zinc-blende cadmium selenide (#216) by DFT-PBEsol → atomic volume 28.2 Å^3/atom [measured: CdSe (P63mc): volume = 28.05 Å³/atom (diffraction)]
thiospinel Rh₂FeS₄ by DFT-PBEsol → atomic volume 15.4 Å^3/atom
Zn₂MgTe₃ (#119) by DFT-r2SCAN → atomic volume 30.3 Å^3/atom
Y3Pd2 (P4/mbm) by DFT-PBEsol → atomic volume 23.2 Å^3/atom